{"formula": "CuPt", "sg": "No. 99", "case": "-3% uniaxial deformation along [100]", "xc": "PET-OMAD-S (machine-learned potential)", "cell volume per atom [Å3/atom]": 13.1}
{"formula": "AlAs3In3Sb", "sg": "No. 156", "xc": "PBE+D3(BJ)", "cell volume per atom [Å3/atom]": 28.9}
{"formula": "CaF2-type cobalt disilicide", "xc": "DFT-r2SCAN", "cell volume per atom [Å3/atom]": 12.5, "measured": "volume 12.87 Å³/atom (diffraction)"}
{"formula": "Cd2Mg3O8Zn3", "sg": "No. 156", "case": "-1.5% uniaxial deformation along [1-100]", "xc": "MACE-MPA-0 (machine-learned potential)", "cell volume per atom [Å3/atom]": 13.3}